First-principles data

| Formula | Space group | Case | measured | Theory | Calculated electronic band gap [eV] |
|---|---|---|---|---|---|
| AgCoNi4Sn2 | R3m | - | - | PBEsol | 0.0 |
| ZnGeAs2 (zinc germanium diarsenide) | R3m | - | ZnGeAs2 (chalcopyrite, I-42d): band gap = 1.15 eV (300 K) | HSE06 | 0.0 |
| ordered ReSSe0.5Te0.5 | P3m1 | - | - | LDA | 0.0 |
| Ag2GaLi | Fm-3m | - | - | PBE+D3 | 0.0 |
| Al3As2P | P3m1 | applied [11-20]–[0001] shear of +1.5% | - | PBE | 1.4 |
| Ta2CrMoP4 | P3m1 | - | - | LDA | 0.0 |
| Cd2ZnTe3 | Cm | Cm order | - | HSEsol | 1.6 |
| Bi2O8TiW | C2 | - | - | HSE06 | 3.0 |
| LiNbO3-type nickel titanium trioxide | - | - | - | PBEsol | 1.0 |
| Pb2TiSnO6 | P4/mmm | - | - | HSE06 | 3.0 |
| Li8SnO6 (octalithium stannate) | P6_3cm | - | - | HSE06 | 4.2 |
| MoSeTe | R3m | (0001) biaxial strain, ε = +2.4% | - | HSE06@PBE | 0.9 |
| CuSe (cupric selenide) | Pmmn | - | - | PBE+D3(BJ) | 0.0 |
| perovskite potassium metatantalate | - | (001) biaxial strain, ε = +2% | unstrained KTaO3 (perovskite, Pm-3m): band gap = 3.6 eV | PBE0 | 4.0 |
| ordered Ge0.25Si0.75 | R3m | 4 GPa | - | B3PW91 | 1.6 |
| HfMgN2 | I-42d | - | - | GLLB-SC | 4.8 |
| NiV2 | Fm-3m | 12 GPa | - | r2SCAN | 0.0 |
| cubic gallium mononitride | - | 4 GPa | GaN (zincblende, F-43m) at ambient pressure: band gap = 3.3 eV (0 K, direct) | PBE+D3(BJ) | 1.7 |
| Mg2ZnO3 | P-3m1 | +1% biaxial strain in the (0001) plane | - | revTPSS | 3.0 |
| Hg3S2Se | C2 | - | - | PBE+D3 | 0.8 |
| A-type yttrium sesquioxide | P-3m1 | (10-10) biaxial strain, ε = -1% | unstrained Y2O3 (Ia-3): band gap = 5.5 eV | HSE06@PBE | 6.0 |
| SbGaP2 | P3m1 | - | - | PBEsol | 0.0 |
| ordered CdS0.5Se0.5 | P4/mmm | +1.6% [001] uniaxial strain, lateral dimensions fixed | - | HSEsol | 0.3 |
| ordered In0.5Al1.5O3 | R3 | - | - | PW91 | 3.8 |
| 2H-aluminium nitride | - | - | band gap = 6.0 eV (wurtzite, 300 K) | PBEsol0 | 6.2 |
| Ga2Te5 (digallium pentatelluride) | I4/m | - | Ga2Te5 (I4/m): smallest direct gap = 1.36 eV (film, optical absorption corrected for scattering) | PBE | 1.0 |
| ordered Sn0.5Si0.5O2 | P6_3mc | - | - | PBE | 3.1 |
| BiFeS3 | R3m | 4 GPa | - | revPBE | 0.0 |
| 6H-SiC | P63mc | started as P63mc | band gap = 3.0 eV (6H, UV-Vis-NIR transmission) | HSE06@PBE | 3.0 |
| CoVSe4 | Cmmm | - | - | PW91 | 0.0 |
| C2N5Ti7 | C2/m | ordering with C2/m symmetry, 48% of pairs unlike | - | r2SCAN | 0.0 |
| CdS (cadmium monosulfide) | P6_3mc | at the lattice parameters of HgS | unstrained CdS (wurtzite, P63mc): band gap = 2.42 eV (at Γ) | r2SCAN | 1.5 |